DFT results

Within revPBE, c-HfO2 (remark: without LO-TO splitting) is found to have a top zone-centre optical mode of 563 cm^-1. In experiments on HfO2 (P21/c), the highest zone-centre phonon is 773 cm⁻¹ (Raman scattering).